| formula | symmetry | case | experimental value | method | remark | result |
|---|---|---|---|---|---|---|
| Mo2Se3Te | P-6m2, No. 187 | ordered P3m1 structure with 15% unlike-atom pairs | - | PET-OMat-S+D3(BJ) (machine-learned potential) | - | VRH shear modulus G 32.57 GPa; Young's modulus (Voigt–Reuss–Hill average) 80.96 GPa; highest Γ-point phonon frequency of the simulation cell 342.1 cm^-1; relative energy vs. the P3m1 ordering with 6% heteroatomic pairs 0.010 meV per atom; Hill-averaged Poisson ratio 0.243 |
| KBiO2 | R-3m | - | - | LAK | - | theoretical Eg 1.4 eV |
| Ni2MnGa | Fm-3m | - | saturation moment per atom = 1.05 μB | DFT-PBE | - | net magnetization 1.0 Bohr magnetons per atom |
| InScO3 | P3m1, No. 156 | - | - | MACE-MPA-0 (machine-learned potential) | - | lowest zone-center optical phonon frequency (negative if imaginary) 129.6 cm^-1 |
| theta-Al2O3 | - | pressure: 7.5 GPa | Al2O3 (α (corundum), R-3c) at ambient pressure: band gap = 9.0 eV (approximate value) | HSE06@PBE | - | theoretical direct band gap 7.050 eV |
| fluorite-type LuH2 | Fm-3m, No. 225 | -3% isotropic strain within the (001) plane | unstrained LuH2 (fluorite, Fm-3m): density = 9.22 g/cm³ | DFT (r2SCAN) | - | mass density 9.711 g/cm^3; average distance from each atom to its closest neighbor 2.144 Å; minimum distance from H to its nearest neighbors 2.144 Å; distance from hydrogen to the furthest atom in its first coordination sphere 2.144 Å; ε⊥ (normal to the (001) plane) 2.701 % |
| VMoO5 | P4/n, No. 85 | +2.4% isotropic strain within the (001) plane | - | DFT (LDA) | - | net magnetization 0.0 Bohr magnetons per atom |
| La2ScIn9 | P-3m1, No. 164 | - | - | SevenNet-l3i5 (machine-learned potential) | - | mean atomic volume 26 Å3/atom |
| tetragonal BaTiO3 | P4mm | - | volume = 12.81 Å³/atom (298 K, diffraction) | DFT-PBE | - | mean atomic volume 14 Å3/atom |
| HfVN2 | P-6m2, No. 187 | in the HfNbN2 lattice | - | SCAN | - | theoretical Eg 0.0 eV |
| Zr10Al3Sn3 | P-62m, No. 189 | - | - | SevenNet-0 (machine-learned potential) | without LO-TO splitting | highest Γ-point phonon frequency 267 cm^-1 |
| Si3CGe2 | P3m1, No. 156 | +2.25% isotropic strain within the (0001) plane | - | GFN1-xTB (tight binding) | - | mean atomic volume 20 Å3/atom |